* Ta2NbW2C5 in R-3m, -1.5% biaxial strain in the (0001) plane: PET-MAD-S 1.6 (machine-learned potential) energy relative to the unstrained cell 6.346 meV/atom, mean in-plane stress, positive in tension -6.335 GPa
* PbHgSe2, sheet: PBEsol+D3 lowest optical phonon at the zone centre (negative if imaginary) 11.50 cm⁻¹
* CdI2-type PtSe2, -3% biaxial strain in the (0001) plane: PBE+D3(BJ) lowest optical phonon at the zone centre (negative if imaginary) 166.6 cm⁻¹
* Al3AsP2 in P3m1, No. 156, -0.5% uniaxial strain along [0001]: GW (G₀W₀@PBE) theoretical band gap 2.0 eV
* AsGaLa2Ni2 in Imm2, No. 44, +1.5% biaxial strain in the (001) plane: PBEsol longest distance from Ga to its first shell of neighbours 2.411 Å, strain normal to the (001) plane -1.697 %
* ordered InSb0.8As0.2 in R3m, No. 160, -3% uniaxial strain along [0001]: PBEsol mean transverse strain 0.774 %
* BrIMg in P3m1, No. 156, -1.6% uniaxial strain along [11-20]: HSE06@PBE theoretical band gap 4.1 eV
* ordered Sn0.8Ge0.2S0.6Te0.4 in Cm, No. 8, +4.5% uniaxial strain along [010], other dimensions held: LDA theoretical band gap 0.0 eV
* Ba6AgIn in P-6m2: PBEsol (remark: doubtful) density of states within about 0.2 eV of the Fermi level 1.440 states/eV per atom
* Ge3Si2Sn in P3m1, No. 156: PET-OMat-S (machine-learned potential) volume 24 Å³/atom
* AsSb3Se2Te4 in R3m, No. 160: MACE-MPA-0+D3(BJ) (machine-learned potential) lowest optical phonon at the zone centre (negative if imaginary) 25.71 cm⁻¹
* CuIr2 in I4/mcm, No. 140: SevenNet-0 (machine-learned potential) (remark: without LO-TO splitting) top optical phonon 347 cm-1
* ordered Cs0.75Rb0.25F in Cmmm, No. 65: AM05 mean electron mass 0.44 m_e
* BiLi2LuS4 in C2/m, No. 12: PBEsol volume 20 Å³/atom
* BLaN2 in P-1, No. 2: PBEsol mean electron mass 1.50 m_e
* β-CuBr in P63mc: PET-OMAD-S (machine-learned potential) lowest optical phonon at the zone centre (negative if imaginary) 28.98 cm⁻¹
* V3O2F4 in Pmn21: PET-OMat-S (machine-learned potential) volume 12 Å³/atom
* CaCo4O8 in R-3m, No. 166, -1% uniaxial strain along [0001]: PBEsol net moment 0.2 μB/atom
* BiPSr3 in P-6m2, No. 187: PBE volume 43 Å³/atom
* osbornite (NTi), -1.5% uniaxial strain along [001]: MEAM (force field) (remark: without LO-TO splitting) top optical phonon 526 cm-1
* Al2GaN3 in C222, No. 21, at 2.5 GPa: r2SCAN longest distance from Ga to its first shell of neighbours 1.945 Å, change in volume -1.173 %
* cinnabar (HgS) in P3221, No. 154: PBE+D4 hole mass (harmonic mean over directions) 1.051 m_e
* anosovite-type N5Ta3, +0.8% biaxial strain in the (001) plane: PBE (remark: doubtful) hole mass (harmonic mean over directions) 0.557 m_e
* Cd2F8KSc in Cm, No. 8, +1.5% uniaxial strain along [010]: r2SCAN theoretical band gap 4.3 eV
* B2 AuZn: PBEsol density of states within about 0.2 eV of the Fermi level 0.233 states/eV per atom, mean Fermi velocity 15.23 10⁵ m/s
* AsLiO3 in R3m, No. 160: PBE+D3(BJ) (remark: doubtful) energy of formation -1.2 eV/atom
* FeCo2NiB4 in Pm, at 4 GPa: PET-OMat-S (machine-learned potential) volume 8 Å³/atom
* ordered Cd0.5Hg0.5O in P4/mmm, No. 123, +0.8% biaxial strain in the (001) plane: PBEsol density of states within about 0.2 eV of the Fermi level 0.166 states/eV per atom, mean Fermi velocity 3.668 10⁵ m/s
* ferroelectric LiNbO3 in R3c, No. 161, started as R3c: MACE-MPA-0 (machine-learned potential) volume 11 Å³/atom; vs observed: volume 10.62 Å³/atom (300 K, diffraction)
* ordered Sn0.5Si0.5ZrO4 in Cmm2, No. 35: SevenNet-0+D3(BJ) (machine-learned potential) bulk modulus 213 GPa
* C4Hf2WZr in C2/m, No. 12, -1.5% biaxial strain in the (100) plane: PBE density of states within about 0.2 eV of the Fermi level 0.291 states/eV per atom, energy relative to the unstrained cell 9.513 meV/atom, mean in-plane stress, positive in tension -8.809 GPa
* ordered CsAuBr2.5Cl0.5 in Fmm2, No. 42: PBE+D3(BJ) (remark: doubtful: it includes the strain energy of another functional's geometry) energy of formation -1.2 eV/atom